- Fe3NiN (Pm-3m): SCAN net magnetic moment μ 1.77 μB/atom [lab value: saturation moment per atom 1.44 μB]
- Ag2BrCl3 (Pm), two-dimensional crystal, 5 monolayers: LDA density of electronic states g(E) within roughly 0.2 eV on either side of the Fermi level 0.767 states/eV per atom
- IrSbTe (Pca21): MACE-MPA-0 (machine-learned potential) shear modulus (VRH average) 73.18 GPa, polycrystalline Young's modulus (Hill) 183.0 GPa, max. Γ phonon freq. (computed cell) 194.7 cm⁻¹, VRH Poisson's ratio 0.250, vL (polycrystal) 4.511 km s⁻¹, transverse elastic wave velocity in the polycrystal 2.604 km s⁻¹
- YbIn3, (111) thin film, thickness of about 8 Å, with substitution of the outermost In by Ga: LDA+SOC (remark: doubtful) density of electronic states g(E) within roughly 0.2 eV on either side of the Fermi level 1.569 states/eV per atom
- Rb2Cu2HfTe4 (C2/m): r2SCAN shortest interatomic contact 2.638 Å
- Zr5Ir3 (P63/mcm), nickel substituting for iridium (NiIr), 1 of 12 replaced: HSE06 (remark: doubtful: it includes the strain energy of another functional's geometry) substitutional energy 1.66 eV
- Y3Rh2AgIn3 (P-62m), lead substituting for indium (PbIn), Pb doping level: 16.7%: optB88-vdW density of electronic states g(E) within roughly 0.4 eV on either side of the Fermi level 0.587 states/eV per atom
- SnC6Si (I-4): LDA reciprocal of the direction-averaged inverse hole effective mass 0.453 m_0
- Nb3Ni5Sb5 (P1): HSE03 calculated largest eigenvalue gap in the neighborhood of the Fermi level 0.588 eV, calculated ε(lowest unoccupied) − ε(highest occupied) 0.588 eV
- orthorhombic BaCu2Se2 (0 0 1) surface, 16.0 Å thick film: PBEsol calculated lowest direct bandgap 0.645 eV [lab value: BaCu2Se2 (Pnma): optical gap 1.8 eV (roughly, at room temperature, by optical transmission and diffuse reflectance, on a polycrystal)]
- fergusonite yttrium orthoniobate: DD-RSH-CAM calculated largest eigenvalue gap in the neighborhood of the Fermi level 6.582 eV, calculated ε(lowest unoccupied) − ε(highest occupied) 6.582 eV [lab value: band gap 4.1 eV]
- GaAl6As6Sb (Cm): SOGGA calculated largest eigenvalue gap in the neighborhood of the Fermi level 0.873 eV, calculated ε(lowest unoccupied) − ε(highest occupied) 0.873 eV